Calculated properties

CsSmCdSe3 (space group #63)
functional: B3LYP
remark: 4f levels left out
calculated smallest direct gap: 3.21 eV
lab value: band gap 2.45 eV (single crystal, (001) face)

trirutile ZnSb2O6
functional: AM05
V/N: 11.5 Å3/atom
lab value: volume 11.19 Å³/atom (diffraction)